At the vdW-DF-cx level, Pt (Fm-3m) shows a density of states within about 0.2 eV of the Fermi energy of 1.823 states/eV per atom, an average Fermi velocity of 4.288 10⁵ m/s, a G_VRH of 63.67 GPa, a Hill-averaged Young's modulus of 177.7 GPa, a C11 of 348.9 GPa and a C12 of 250.2 GPa. Experiment gives it a shear modulus of 60.9 GPa (fcc, 298 K, annealed), a Young's modulus of 170 GPa (fcc), a C11 of 358 GPa (extrapolated to 0 K) and a C12 of 250.7 GPa (cubic, single crystal).